Calculations on ordered PbSnTe$_{0.5}$S$_{0.5}$Se (No. 123) with DFT-LDA yield a calculated E$_g$ of 0.00 eV.

Experimentally, SnTe (NaCl type, Fm-3m) has a band gap of 0.3 eV. With HSE06 hybrid DFT, we obtain for SnTe (No. 216) a calculated E$_g$ of 0.31 eV.

Calculations on Hf3ZrO8 (Amm2) with HSE06@PBE yield a calculated E$_g$ of 6.38 eV.

With DFT (PBEsol), we obtain for NbMoSe$_3$S (No. 156) a calculated E$_g$ of 0.00 eV.

Experimentally, AlF3 (R-3c) has a band gap of 11.0 eV (approximate value). Calculations on α-AlF$_3$ with HSE06@PBE yield a calculated E$_g$ of 10.19 eV.

With HSE06@PBE, we obtain for ordered Ba$_{0.5}$Sr$_{0.5}$HfO$_3$ (No. 123) a calculated E$_g$ of 5.45 eV.

With HSE06 hybrid DFT, we obtain for Li$_3$SbTe$_3$S (No. 160) a calculated E$_g$ of 1.09 eV.

As measured, BN (P63/mmc) has a band gap of 5.9 eV (hexagonal, direct). Calculations on h-BN (No. 194) with PBE0 yield a calculated E$_g$ of 5.56 eV.

In experiments on unstrained Bi2Te1.5S1.5 (alloy, R-3m), the band gap is 0.2 eV (ARPES at 10-80 K). Calculations on Bi4S3Te3 (Cm) (+2.4% biaxial strain in the (100) plane) with HSE06@PBE yield a calculated E$_g$ of 0.57 eV.

In experiments on unstrained TiRu (B2, Pm-3m), the band gap is 0 eV (a metal, no gap). Calculations on TiRu (Pm-3m) (on the lattice of TiCo) with WC yield a calculated E$_g$ of 0.00 eV.

Calculations on GeSi3O8 (P3) (-1.5% biaxial strain in the (0001) plane) with r²SCAN+D3(BJ) yield a calculated E$_g$ of 5.55 eV.

When AlN (P63mc) is measured, the band gap is 6.2 eV (2H, direct). With GW (G0W0@LDA), we obtain for AlN a calculated E$_g$ of 5.69 eV.

Experiment gives GaS (P63/mmc) a band gap of 2.5 eV. Calculations on beta-GaS (P63/mmc) with GW (G0W0@PBE) yield a calculated E$_g$ of 2.34 eV.

With HSE06 hybrid DFT, we obtain for Ge$_2$Sc$_2$Te$_5$ (No. 156) a calculated E$_g$ of 0.00 eV.

With WC, we obtain for HfSSe (No. 156) a calculated E$_g$ of 0.45 eV.

With DFT (PBE), we obtain for Cd6Se5Te (R3) (+3% uniaxial strain along [0001]) a calculated E$_g$ of 0.49 eV.

With HSE06@PBE, we obtain for a nanosheet of SnSb$_2$Te$_4$ a calculated E$_g$ of 0.76 eV.

With PBEsol0, we obtain for NiBi$_2$HfO$_6$ (No. 146) a calculated E$_g$ of 4.90 eV.

Calculations on ordered LiTa$_{0.5}$Nb$_{0.5}$O$_3$ (No. 148) with HSE06@PBE yield a calculated E$_g$ of 4.82 eV.

In the lab, GaAlO3 (alloy, R-3c) shows a band gap of 6.45 eV (film, XPS energy-loss onset). With DFT (PBE), we obtain for GaAlO3 (Cm) a calculated E$_g$ of 3.21 eV.

With HSE06 hybrid DFT, we obtain for SnWO5 (Pm) (+0.8% biaxial strain in the (001) plane) a calculated E$_g$ of 1.76 eV.

Calculations on BaZrO$_2$Se (No. 123) (2.5 GPa) with HSE06@PBE yield a calculated E$_g$ of 2.94 eV.

With HSE06@PBE, we obtain for ordered Mg$_{0.5}$Zn$_{0.5}$SnO$_2$ (No. 129) a calculated E$_g$ of 2.07 eV.

With PBE+D3(BJ), we obtain for ordered ZrS$_{0.5}$Se$_{1.5}$ (No. 164) (P$\bar{3}$m1 site ordering, fraction of unlike pairs = 12%) (remark: doubtful: the gap is so narrow that the bands may be crossed or inverted) a calculated E$_g$ of 0.08 eV.